Compound	Space group	System	Functional	Remark	Result	experiment
orthorhombic HfZrC2	Pmmn	-	LDA	doubtful: it includes the strain energy of another functional's geometry	ΔHf -1.02 eV atom⁻¹	-
In5GaAs2Bi4	C2	on the lattice of In5GaAs2Sb4	r2SCAN	-	N(E) within ~0.4 eV of EF 0.053 states/eV per atom	-
monoclinic LiScI4	P2/m	-	HSE06+D3	-	maximum phonon frequency at Γ (simulation cell) 285.0 1/cm	-
orthorhombic Ga5P3As2	Imm2	-	GFN1-xTB (tight binding)	-	min. optical phonon freq. at Γ (imag. as negative) 58.84 1/cm	-
hexagonal HoCo3B2	P6/mmm	ε_[11-20] = +1.5%, uniaxial	HSE06	-	magnetic moment 0.85 μB/atom	unstrained HoCo3B2 (P6/mmm): saturation moment per atom 1.627 μB (magnetization at 4.2 K up to 7 T)
Zr2SeS	Imma	-	AM05	-	volume per atom 18.7 Å3/atom	-
Rb2BaThTe4	P2/m	-	rev-vdW-DF2	doubtful: it includes the strain energy of another functional's geometry	ΔHf -1.38 eV atom⁻¹	-
tetragonal TaRh2Zn	P4/mmm	-	PET-MAD-S 1.6 (machine-learned potential)	-	volume per atom 14.6 Å3/atom	-